{"formula": "CuPt₃", "sg": "No. 187", "xc": "r²SCAN", "electronic DOS in a window of about ±0.2 eV centered on the Fermi energy [states/eV per atom]": 0.962, "average Fermi velocity [10⁵ m/s]": 4.940}
{"formula": "face-centered cubic platinum", "lab value": "shear modulus 64 GPa (fcc), Young's modulus 170 GPa (fcc, 293 K), C11 348.7 GPa (single crystal, 300 K, inelastic X-ray scattering), C12 251 GPa (fcc)", "xc": "PBE", "electronic DOS in a window of about ±0.2 eV centered on the Fermi energy [states/eV per atom]": 1.872, "average Fermi velocity [10⁵ m/s]": 4.141, "G_H [GPa]": 63.29, "Hill-averaged Young's modulus [GPa]": 175.1, "elastic stiffness coefficient c11 [GPa]": 313.6, "elastic stiffness coefficient c12 [GPa]": 218.0}
{"formula": "Ir₂PtRuSi₄", "sg": "No. 6", "xc": "LDA", "electronic DOS in a window of about ±0.2 eV centered on the Fermi energy [states/eV per atom]": 0.258}
{"formula": "Ge₂NbSc", "sg": "No. 31", "case": "on the lattice of ScNbSi2", "xc": "PBE", "remark": "doubtful", "electronic DOS in a window of about ±0.2 eV centered on the Fermi energy [states/eV per atom]": 0.228}
{"formula": "CaMnSb₂", "sg": "No. 139", "xc": "LDA", "remark": "not the ground state", "electronic DOS in a window of about ±0.2 eV centered on the Fermi energy [states/eV per atom]": 0.706, "spin polarization near the Fermi level [%]": -9.40, "maximum atom-resolved spin moment [μ_B]": 3.231}
{"formula": "Ag₂AuSb₃", "sg": "No. 38", "xc": "PBE", "electronic DOS in a window of about ±0.2 eV centered on the Fermi energy [states/eV per atom]": 0.438}
{"formula": "GePdPtSi", "sg": "No. 26", "xc": "LAK", "electronic DOS in a window of about ±0.2 eV centered on the Fermi energy [states/eV per atom]": 0.235}
{"formula": "GaGe₂SbTe₅", "sg": "No. 156", "case": "-0.5% biaxial strain in the (0001) plane", "xc": "rev-vdW-DF2", "electronic DOS in a window of about ±0.2 eV centered on the Fermi energy [states/eV per atom]": 0.295, "E_strain [meV/atom]": 0.386, "average in-plane normal stress (+ tensile, − compressive) [GPa]": -0.358}